| formula | symmetry | system | functional | remark | result | observed |
|---|---|---|---|---|---|---|
| Mg2PCl | P-6m2 | (11-20) surface, 11.2 Å film | r²SCAN+rVV10 | - | EA 3.13 eV | - |
| pyrite-type FeSe₂(001) slab | - | 11.4 Å film | PBEsol | doubtful | mean nearest-neighbor separation 2.300 angstrom; distance between the top and bottom atomic planes of the slab 9.902 angstrom; shortest interatomic distance 2.241 angstrom | - |
| RuRhAl₂ | #123 | - | BLYP | - | mean density of states in a window of roughly ±0.2 eV centred on EF 0.376 states/eV per atom; Fermi-surface average of vF 5.820 10⁵ m/s | - |
| ZrNiSi₂(010) slab | #31 | 11.3 Å film | revPBE | doubtful: it includes the strain energy of another functional's geometry | surface energy per unit area 1.96 J m⁻² | - |
| Hf2SnGeO8 | Immm | - | MACE-MPA-0 (machine-learned potential) | - | mean atomic volume 11.9 A^3/atom | - |
| InGaS₃ | #155 | - | PBEsol | without LO-TO splitting | top zone-centre optical mode 348 cm⁻¹ | - |
| epsilon-Au₃In(100) slab | - | 7.1 Å film | PBEsol | - | vacuum work function 4.87 eV | - |
| SrPbHf₂Si₆O₁₈ | #149 | - | SevenNet-0 (machine-learned potential) | - | E_form -2.94 eV atom⁻¹ | - |
| ZrSiC₂ | #160 | - | PBE | - | cell parameter a 3.315 angstrom; c 16.96 angstrom | - |
| AgTlTe(010) slab | #62 | 9.7 Å film | HSE06@PBE | - | EA 3.42 eV | - |
| RhNiAs(100) slab | #129 | 3.6 Å film | MACE-MPA-0 (machine-learned potential) | - | surface energy per unit area 1.29 J m⁻² | - |
| anti-CdI2-type Ta₂C | - | under -1.5% of biaxial strain in the (0001) plane | PBEsol | - | mean density of states in a window of roughly ±0.4 eV centred on EF 0.277 states/eV per atom | - |
| Ge₃STe₂(010) slab | #8 | 6.1 Å film | HSE06@PBE | - | calculated bandgap energy 0.81 eV | - |
| Ge₃Si₂C | #156 | - | PBE+D3 | - | mean density of states in a window of roughly ±0.2 eV centred on EF 0.077 states/eV per atom | - |
| Janus SnSSe | P3m1 | sheet, 1 layer | LDA | - | cleaving energy 0.20 J m⁻² | - |
| InTe | #140 | - | PBEsol | - | cell parameter a 8.292 angstrom; c 7.031 angstrom; calculated density 6.661 g/cc; mean nearest-neighbor separation 2.991 angstrom; shortest interatomic distance 2.823 angstrom | a = 8.437, c = 7.139 Å (TlSe type, tetragonal), density = 6.29 g/cm³ (298 K) |
| ferroelectric LiNbO₃ | #161 | - | HSE06@PBE | - | calculated bandgap energy 5.46 eV | band gap = 4.09 eV (UV absorption edge) |
| MgRuSn₄ | #140 | neutral Mg monovacancy (V_Mg), 24-atom cell | PBEsol | doubtful | mean density of states in a window of roughly ±0.4 eV centred on EF 0.293 states/eV per atom | - |
| ThCu₂ | - | (101̄1)-oriented film, about 10 Å thick, with Zn for the outermost Cu | PBEsol | - | mean nearest-neighbor separation 2.641 angstrom; out-of-plane distance between the outermost atoms 7.738 angstrom; first-neighbor distance from a substitutional site to the film's host atoms 2.482 angstrom | - |
| BiSbSe2Te | R-3m | - | SevenNet-l3i5+D3(BJ) (machine-learned potential) | - | lowest ω_opt(Γ) (< 0 if imaginary) 22.31 cm⁻¹ | - |
| TaVO5 | P21/m | (010) surface, 9.3 Å film | PBEsol+U | - | surface energy per unit area 0.83 J m⁻² | - |
| Li₃LaPSb | #156 | - | PBE | - | mean atomic volume 20.5 A^3/atom | - |
| In₂Al₂AsSb₃ | #6 | neutral Al monovacancy (V_Al) (site 1 of 4), 32-atom cell | r2SCAN | - | calculated largest spacing between adjacent energy levels near the Fermi level 0.261 eV; calculated E_LUMO − E_HOMO 0.000 eV | - |
| PbSnSe₂ | #166 | - | revTPSS | doubtful: it includes the strain energy of another functional's geometry | E_form -0.53 eV atom⁻¹ | - |
| VSi | Amm2 | (010) surface, 7.5 Å film | PBE | - | surface energy per unit area 2.10 J m⁻² | - |
| TiGeO₄ | #65 | - | B3LYP | - | calculated bandgap energy 3.21 eV | - |
| Cd₃HgZn₄Se₈ | #160 | - | r²SCAN+rVV10 | doubtful: it includes the strain energy of another functional's geometry | mixing energy relative to CdZnSe₂ and HgZnSe₂ in the R3m structure 0.124 meV per atom | - |
| InBSb2 | P3m1 | (11-20) surface, 8.1 Å film | LDA | doubtful: it includes the strain energy of another functional's geometry | surface energy per unit area 0.31 J m⁻² | - |
| Zr2PtNi | P21/m | - | MACE-MPA-0 (machine-learned potential) | - | lowest ω_opt(Γ) (< 0 if imaginary) 60.50 cm⁻¹ | - |
| Cd₃SeS₂(100) slab | #44 | 6.3 Å film | r²SCAN+D3(BJ) | - | EA 3.97 eV | - |
| NiCu2Al3 | P-3m1 | (10-10) surface, 7.1 Å film | PBEsol | - | mean density of states in a window of roughly ±0.2 eV centred on EF 0.361 states/eV per atom | - |
| α-quartz SiO₂ | - | - | BKS (force field) | - | mean atomic volume 12.7 A^3/atom | volume = 12.57 Å³/atom (diffraction) |